Computed values

Formula  Space group  Case  Functional  Remark  Result  measured
Ru4YSi6  I-42m  -  MACE-MPA-0 (machine-learned potential)  -  average volume per atom 16.5 Å3/atom  -
ZnCo3  R-3m  -  optPBE-vdW  -  magnetic moment per atom 1.13 μ_B/atom  -
VNbHf2O8F2  Cm  -  DFT-r2SCAN  -  unit-cell edge length a 9.188 Å; lattice constant b 6.972 Å; cell length c 8.086 Å; volumetric mass density 4.863 g/cc; mean nearest-neighbour (NN) spacing 1.848 Å; lattice angle β of the conventional cell 118.5 degrees  -
Li3NiO2  P42/mnm  -  DFT-r2SCAN  -  magnetic moment per atom 0.17 μ_B/atom  -
HgAgCr4Se8  F-43m  FM configuration  DFT-PBEsol  -  magnetic moment per atom 0.79 μ_B/atom  -
PtCr  Pmma  biaxially strained by -3% in the (001) plane  DFT-PBEsol  -  magnetic moment per atom 0.00 μ_B/atom  -
Mg8SeTe7  Pmm2  +4.5% uniaxial strain along [010], other dimensions held  mTASK  -  average electron effective mass 0.34 m_e  -
In5SbAlN7  R3m  -  DFT-r2SCAN  -  average volume per atom 12.4 Å3/atom  -
Al2NiFe  P4/mmm  -  DFT (LDA)  -  ΔE_f -0.62 eV per atom  AlFe0.5Ni0.5 (alloy, Pm-3m): formation enthalpy -89 kJ/mol, or -0.4612 eV/atom (high-temperature direct synthesis calorimetry)
BaSrSc4O8  P-31m  -  DFT-HSE06  -  average volume per atom 16.7 Å3/atom  -
La2Ba2O5  P4/mmm  -  MACE-MPA-0 (machine-learned potential)  -  average volume per atom 20.8 Å3/atom  -
MgMnPd6  I4mm  -  r²SCAN+rVV10  -  density of states N(E) averaged over approximately E_F ± 0.2 eV 0.784 states/eV per atom; spin polarization near E_F -22.16 %; maximum site-projected spin moment 4.179 μ_B  -
Ge2O3  R-3  -  MACE-MPA-0 (machine-learned potential)  doubtful: it includes the strain energy of another functional's geometry  ΔE_f -1.62 eV per atom  -
MgNa2GeS4  I-42m  -  DFT (LDA)  -  average electron effective mass 0.53 m_e  -
Fe2Ti2Zr2As3  P1  -  SevenNet-l3i5 (machine-learned potential)  -  ΔE_f -0.77 eV per atom  -
Mo5WNb2  Imm2  -  DFT (LDA)  -  density of states N(E) averaged over approximately E_F ± 0.2 eV 0.485 states/eV per atom  -
Zn2SSe  Cm  -  DFT-r2SCAN  -  shortest S–neighbor distance in the first coordination shell 2.332 Å; maximum first-shell bond length around sulfur 2.363 Å  -
AlCa2AgTe4  I-42m  -  DFT-HSE06  -  calculated band gap 2.43 eV  -
PbLaCsF6  P3  P3 ordered phase, 60% dissimilar pairs  CAM-B3LYP  -  calculated band gap 9.70 eV  -
AlPd2  I4/mcm  -  DFT-HSE06  -  calculated band gap 0.00 eV  -
K2Se5  C2/m  -  DFT-PBEsol  -  harmonic average of the effective mass of holes over crystal directions 0.409 m_e  -
Y6CdMgSi4  P4/mmm  -  MS-PBEl  doubtful: it includes the strain energy of another functional's geometry  ΔE_f -0.37 eV per atom  -
UGeSe  I4/mmm  -  DFT (LDA)  -  density of states N(E) averaged over approximately E_F ± 0.2 eV 1.818 states/eV per atom; spin polarization near E_F 68.90 %; maximum site-projected spin moment 1.543 μ_B  ordered moment 0.3 μB (UGeTe type, for U)
SrO2 (strontium dioxide)  I4/mmm  P = 3 GPa  DFT-HSE06  -  calculated band gap 4.59 eV  -
PbRaCl6  R-3  lattice fixed to that of RaSnCl6  DFT-r2SCAN  -  average electron effective mass 1.31 m_e  -
NbAg4  C2/m  -  DFT-PBEsol  -  compression modulus 143 GPa  -
AlPt2Mg  P4/mmm  ε_[001] = -0.5%, uniaxial  DFT-r2SCAN  -  average volume per atom 14.9 Å3/atom  -
Ta3Al  P4/mmm  -  MACE-MPA-0 (machine-learned potential)  -  shear modulus (VRH average) 63.87 GPa; Young's modulus (Voigt–Reuss–Hill average) 171.6 GPa; single-crystal elastic constant C11 224.5 GPa; single-crystal elastic constant C12 176.2 GPa; single-crystal elastic constant C13 140.3 GPa; single-crystal elastic constant C33 281.7 GPa  -
Co3Rh3ScGe4  P-6m2  -  DFT-PBE  -  average volume per atom 14.3 Å3/atom  -
TlPd2Pt  P4/mmm  -  optB88-vdW  -  single-crystal elastic constant C13 132.9 GPa; single-crystal elastic constant C33 162.8 GPa; single-crystal elastic constant C44 56.56 GPa; Poisson's ratio from the Hill-averaged bulk and shear moduli 0.392; speed of sound (longitudinal, polycrystalline) 3.575 km/s; transverse elastic wave velocity in the polycrystal 1.507 km/s  -
ScLiTe2  Pmma  -  PET-MAD-S 1.6 (machine-learned potential)  -  energy per atom referenced to the P-3m1 atomic arrangement 64.14 meV atom⁻¹  -
GaMnTiC  P-6m2  -  MACE-MPA-0 (machine-learned potential)  -  wavenumber of the lowest-lying optical phonon at the Brillouin zone centre (negative if imaginary) 82.03 cm-1  -